Computed values

We ran PBE on MnFeNi2 (P4/mmm) and found that its formation energy is 0.0 eV per atom.
We ran PBEsol on hexagonal HfCoGa (P-62m) and found that its formation energy is -0.6 eV per atom.
We ran PBE on cubic CoSbS (P213) and found that its formation energy is -0.4 eV per atom.
We ran WC on rhombohedral AlInO3 (R3c) (remark: doubtful: it includes the strain energy of another functional's geometry) and found that its formation energy is -2.4 eV per atom.
We ran PBEsol on monoclinic GeSiN2O (Cm) and found that its formation energy is -1.2 eV per atom.
We ran MACE-MPA-0+D3(BJ) (machine-learned potential) on tetragonal Li4SrB2O6 (P42/mnm) and found that its formation energy is -2.6 eV per atom.
When WTaSi4 (Cmmm) is calculated with PBE, the formation energy is -0.4 eV per atom.
We ran LDA on trigonal WSiC2 (P3m1) (remark: doubtful: it includes the strain energy of another functional's geometry) and found that its formation energy is 0.3 eV per atom.
We ran PBEsol on orthorhombic In4PAs3 (Pmm2) and found that its formation energy is -0.2 eV per atom.
We ran PBE+D3(BJ) on a sheet of 1T-SnSe2 (P-3m1) (1 layer) and found that its formation energy is -0.3 eV per atom.
When orthorhombic Zr2VCoH6 (Amm2) is calculated with MACE-MPA-0 (machine-learned potential), the formation energy is -0.4 eV per atom.
When rhombohedral GeSi3 (R3m) is calculated with PBEsol (remark: doubtful: it includes the strain energy of another functional's geometry), the formation energy is 0.0 eV per atom.
When trigonal AlBNSb (P3m1) is calculated with r2SCAN+rVV10 (remark: doubtful: it includes the strain energy of another functional's geometry), the formation energy is -0.3 eV per atom.
We ran PBE+D3 on cubic CsRb3H4 (Pm-3m) and found that its formation energy is -0.2 eV per atom.
We ran PBEsol on YVO4 (I41/amd) and found that its formation energy is -3.1 eV per atom.
When orthorhombic Ge3Si7 (Imm2) is calculated with PET-OMAD-S (machine-learned potential), the formation energy is 0.0 eV per atom.
When monoclinic Hf6ZrN7 (C2/m) is calculated with PBE, the formation energy is -1.8 eV per atom.
We ran SevenNet-0 (machine-learned potential) on trigonal BaGa4Sn (P3m1) and found that its formation energy is -0.3 eV per atom.
When MnP-type PdGe (Pnma) is calculated with MS2 (remark: doubtful: it includes the strain energy of another functional's geometry), the formation energy is -0.5 eV per atom.
We ran PBE+D3(BJ) on rhombohedral Al7Te10 (R32) (remark: doubtful: it includes the strain energy of another functional's geometry) and found that its formation energy is -0.4 eV per atom.
We ran PET-OMat-S (machine-learned potential) on monoclinic Cd3Hg3SeS2Te3 (Cm) and found that its formation energy is -0.3 eV per atom.
When monoclinic Mn3Fe2Pt3Ni4 (Pm) is calculated with PBEsol (remark: not the ground state), the formation energy is -0.1 eV per atom.
We ran r2SCAN+D3(BJ) on orthorhombic PbGeO4 (Pmn21) (remark: doubtful: it includes the strain energy of another functional's geometry) and found that its formation energy is -1.4 eV per atom.
When CdMgGa4O8 (F-43m) is calculated with PBEsol, the formation energy is -2.0 eV per atom.
We ran LDA on a sheet of TaTiS2Se2 (C2/m) (1 layer) (remark: doubtful: it includes the strain energy of another functional's geometry) and found that its formation energy is -1.1 eV per atom.
When monoclinic Ni3Sn4 (C2/m) is calculated with PBE (remark: doubtful: it includes the strain energy of another functional's geometry), the formation energy is -0.1 eV per atom. As measured, it has a formation enthalpy of -177.3 kJ/mol, or -0.2625 eV/atom.
When tetragonal Ti4CS (I-4m2) is calculated with PET-OMat-S (machine-learned potential), the formation energy is -0.7 eV per atom.
When an isolated sheet of monoclinic Sb2OTe2 (C2/m) (1 layer) is calculated with SevenNet-l3i5+D3(BJ) (machine-learned potential), the formation energy is -0.3 eV per atom.
We ran rSCAN on monoclinic Mg2GeSiN4 (Pc) (remark: doubtful: it includes the strain energy of another functional's geometry) and found that its formation energy is -1.1 eV per atom.
When wurtzite ZnO (P63mc) is calculated with PBEsol, the formation energy is -1.5 eV per atom. Measurements on it find a formation enthalpy of -348.3 kJ/mol (zincite, 298 K).
When MoReSe4 (Cm) is calculated with PBE+D3(BJ), the formation energy is -0.4 eV per atom.
When CdHg2Zn2Te5 (Imm2) is calculated with MACE-MPA-0 (machine-learned potential), the formation energy is -0.4 eV per atom.